NiIn2S4 thiospinel | DFT (PBEsol) | volume 19.9 Å3/atom
hcp Cu (P63/mmc) | DFT (PBEsol) | ρ 9.282 g/cm³ | nearest-neighbor distance averaged over all atoms 2.524 Å | a-axis length 2.524 Å | c-axis length 4.121 Å | Cu-site bond length averaged over the 12 nearest neighbours 2.524 Å; vs lab value: Cu (cubic, Fm-3m): density = 8.96 g/cm³ (298 K)
Ti2Si3C5 (R3m), -2.4% biaxial strain in the (0001) plane | DFT (r2SCAN) | a-axis length 3.094 Å | c-axis length 39.84 Å | ρ 3.620 g/cm³ | nearest-neighbor distance averaged over all atoms 1.904 Å | minimum distance from C to its nearest neighbors 1.863 Å | first-shell C bond distance (max.) 2.093 Å
SnPtSe4, nanosheet, strained +2% along both in-plane axes | DFT (PBEsol) (remark: without LO-TO splitting) | top zone-centre optical mode 231 cm^-1
YLaSi2O7 (C2) | MACE-MPA-0 (machine-learned potential) | frequency of the lowest Γ-point optical mode (negative values denote imaginary frequencies) 69.74 cm^-1
wurtzite MgTe (P63mc) | PET-MAD-S 1.6 (machine-learned potential) | volume 33.8 Å3/atom; vs lab value: volume = 33.00 Å³/atom (diffraction)
cubic SrSnO3, with the lattice vectors of BaSnO3 | DFT (PBEsol) (remark: doubtful) | orientationally averaged effective hole mass (harmonic average) 1.004 mₑ
Lu3AlO6 (Pm) | LAK | electron band mass 0.38 mₑ
lanarkite-type Pb2MoO5 | LAK | electron band mass 1.04 mₑ
CuO (P42/mmc), at 6 gigapascals | DFT (PBE) | average DOS within approximately ±0.2 eV of the Fermi level 0.568 states/eV per atom | Fermi-surface average of vF 2.906 10⁵ m/s
TaNb2C3 (Amm2) | PET-OMat-S (machine-learned potential) | formation energy from the elements -0.17 eV per atom
Bi2S3, sheet, on the lattice of Bi2Se3 | LAK | ionization potential 6.91 eV
L12 FePt3 | DFT (r2SCAN) (remark: not the ground state) | average DOS within approximately ±0.2 eV of the Fermi level 0.768 states/eV per atom | spin polarisation in the vicinity of the Fermi level -21.40 % | largest atomic spin magnetic moment 3.523 Bohr magnetons; vs lab value: ordered moment = 3.3 μB (for Fe, neutron diffraction)
NiAs-type TiAs (P63/mmc), -0.8% biaxial strain in the (0001) plane | DFT (PBE) | volume 17.9 Å3/atom
AlB2-type MgB2 | DFT (r2SCAN) | average DOS within approximately ±0.2 eV of the Fermi level 0.218 states/eV per atom | Fermi-surface average of vF 8.757 10⁵ m/s
Ba2Zr2Ni3O8 (I4/mmm) | DFT (PBEsol) | magnetic moment per atom 0.02 Bohr magnetons per atom
WMoSe4 (P-6m2), -2.25% uniaxial deformation along [0001] | GFN1-xTB (tight binding) | frequency of the lowest Γ-point optical mode (negative values denote imaginary frequencies) 25.01 cm^-1
La8N4Te3Se3 (Pm) | DFT (PBEsol) | volume 26.0 Å3/atom
ZrS (P63/mmc) | DFT (PBE) (remark: doubtful) | average DOS within approximately ±0.2 eV of the Fermi level 0.374 states/eV per atom | Fermi-surface average of vF 4.312 10⁵ m/s
AlBNP (Amm2) | rVV10 (remark: doubtful) | average DOS within approximately ±0.4 eV of the Fermi level 0.111 states/eV per atom
Cu2CdSiSe4 (I-4) | PET-MAD-S 1.6 (machine-learned potential) | formation energy from the elements -0.46 eV per atom
CsCaHfNbO6 (F-43m) | hybrid DFT (HSE06) | calculated smallest valence-to-conduction band gap at the same k-point 3.837 eV
Na4MoWO8 (F-43m), +2.4% uniaxial deformation along [110] | DFT (r2SCAN) | calculated band gap 4.89 eV
In3NAs2 (I-4m2) | PBE+D3(BJ) | second-order elastic constant C44 32.20 GPa | νH 0.328 | estimated Vickers hardness (empirical correlation) 4.016 GPa | polycrystalline longitudinal elastic wave velocity vl 4.197 km/s | isotropic aggregate VS 2.125 km/s | elastic-constant Debye temperature TD 246.3 K
Tb3Fe6In2 (Im-3m) | DFT (PBE) | a-axis length 9.260 Å
TaRe (Cmmm) | DFT (LDA) | a-axis length 3.143 Å | unit-cell edge length b 4.510 Å | c-axis length 4.404 Å | ρ 19.54 g/cm³ | nearest-neighbor distance averaged over all atoms 2.705 Å | minimum distance from Ta to its nearest neighbors 2.705 Å
HfTiSi2 (Cmmm) | MACE-MPA-0 (machine-learned potential) | volume 16.2 Å3/atom
fcc Co | DFT (PBEsol) | average DOS within approximately ±0.2 eV of the Fermi level 1.141 states/eV per atom | Fermi-surface average of vF 3.750 10⁵ m/s | spin polarisation in the vicinity of the Fermi level -73.99 % | Voigt–Reuss–Hill shear modulus 115.3 GPa | aggregate Young's modulus Y (VRH) 298.9 GPa | second-order elastic constant C11 333.7 GPa; vs lab value: Young's modulus = 199.7 GPa (β (fcc), 298 K), C11 = 225 GPa (298 K); Co (hcp, P63/mmc): shear modulus = 75.8 GPa
HfZr6CN6 (Cm), +0.75% biaxial strain in the (100) plane | DFT (LDA) | volume 11.8 Å3/atom
GeHfO4 (Cmmm) | mBJ | calculated band gap 3.24 eV
orthorhombic SiS2, at 4 gigapascals | PBE+D3(BJ) | low-frequency dielectric constant 6.8
Li6MgBr8 (Fm-3m), with the lattice vectors of Li6MgCl8 | HSE06@PBE | calculated band gap 6.12 eV